{"formula": "Ag3Ni3Sn2", "sg": "Pmm2", "xc": "PBE", "enthalpy of formation [eV/atom]": 0.06}
{"formula": "Zn2PH", "sg": "P-6m2", "case": "at 4 GPa", "xc": "r²SCAN", "unit-cell parameter a [Å]": 3.917, "unit-cell edge length c [Å]": 4.588, "mass per unit volume [g/cm^3]": 4.433, "mean nearest-neighbour (NN) spacing [Å]": 2.261, "shortest bond length from P to its first coordination sphere [Å]": 2.261, "longest P bond length in the first coordination shell [Å]": 2.294}
{"formula": "orthorhombic Mn2HgTe3", "sg": "Imm2", "xc": "PET-OMat-S (machine-learned potential)", "remark": "not the ground state; without LO-TO splitting", "maximum zone-center phonon frequency (no LO-TO splitting) [cm^-1]": 180}
{"formula": "GaTe", "case": "two-dimensional crystal, constrained to the GaSe lattice", "xc": "HSE06@PBE", "electron affinity χ [eV]": 3.41}
{"formula": "orthorhombic GaAlPBi", "sg": "Ima2", "xc": "PET-OMat-S (machine-learned potential)", "bulk elastic modulus [GPa]": 51}
{"formula": "ε-TaN", "sg": "P-62m", "case": "(0001) biaxial strain, ε∥ = +3%, ε⊥ = 0", "xc": "PET-OMat-S (machine-learned potential)", "elastic strain energy [meV per atom]": 44.97, "direction-averaged in-plane stress σip (positive for tension) [GPa]": 19.75}
{"formula": "rhombohedral B6O", "sg": "R-3m", "case": "-3% uniaxial deformation along [0001]", "xc": "r²SCAN", "volume [Å³/atom]": 7.1, "measured": "unstrained B6O (R-3m): volume 7.34 Å³/atom (diffraction)"}
{"formula": "tetragonal InTe", "sg": "I4/mcm", "case": "(001) biaxial strain, ε∥ = +3%, ε⊥ = 0", "xc": "PBEsol", "elastic strain energy [meV per atom]": 9.083, "direction-averaged in-plane stress σip (positive for tension) [GPa]": 1.468}
{"formula": "monoclinic MgHg5S6", "sg": "Cm", "xc": "r²SCAN", "conduction-band effective mass [mₑ]": 0.06}
{"formula": "orthorhombic Ru4IrCu3Al6", "sg": "Amm2", "case": "+1.5% [001]/[010] shear strain", "xc": "PBEsol", "density of electronic states g(E) within roughly 0.4 eV on either side of the Fermi level [states/eV per atom]": 0.500, "elastic strain energy [meV per atom]": 0.526, "shear component of the stress tensor [GPa]": 0.859}
{"formula": "trigonal AuCuSnBi", "sg": "P3m1", "xc": "PBE", "density of electronic states g(E) within roughly 0.2 eV on either side of the Fermi level [states/eV per atom]": 0.451, "orientationally averaged unscreened plasma frequency [eV]": 7.234, "bare in-plane plasma frequency ωp,ab [eV]": 7.665, "unscreened plasma frequency along c [eV]": 6.284, "ρ0λ averaged over transport directions [10⁻¹⁶ Ω m²]": 10.23, "product of resistivity and electron mean free path in the ab plane [10⁻¹⁶ Ω m²]": 9.252}
{"formula": "cubic CsBr", "sg": "Pm-3m", "case": "constrained to the CsCl lattice", "xc": "SevenNet-0 (machine-learned potential)", "GH [GPa]": 10.14, "Young's modulus (Voigt–Reuss–Hill average) [GPa]": 26.62, "elastic stiffness constant C11 [GPa]": 36.81, "elastic stiffness constant C12 [GPa]": 17.25, "elastic stiffness constant C44 [GPa]": 10.38, "Voigt-Reuss-Hill Poisson ratio ν_VRH": 0.313, "measured": "unstrained CsBr (CsCl type, Pm-3m): C11 30.7 GPa (single crystal, 298 K), C12 8.07 GPa (single crystal, 298 K, adiabatic); unstrained CsBr (Pm-3m): Poisson's ratio 0.262 (polycrystal, 260 K, Hill average computed from single-crystal elastic constants); unstrained CsBr (cubic, Pm-3m): shear modulus 8.8 GPa (polycrystal, 293 K), Young's modulus 23 GPa (293 K, polycrystal average from single-crystal data), C44 7.49 GPa (single crystal, 298 K)"}
{"formula": "cubic perovskite SrHfO3", "case": "-1.6% uniaxial deformation along [110]", "xc": "SevenNet-0 (machine-learned potential)", "volume [Å³/atom]": 14.1}
{"formula": "Ni6MnSe8", "sg": "Fm-3m", "xc": "PBEsol", "calculated electronic band gap [eV]": 0.00}
{"formula": "cubic LiSrIn3P4", "sg": "P-43m", "xc": "MACE-MPA-0 (machine-learned potential)", "bulk elastic modulus [GPa]": 53}
{"formula": "AlNbO4", "sg": "I41/a", "xc": "PBE", "Debye temperature from elastic constants [K]": 522.5}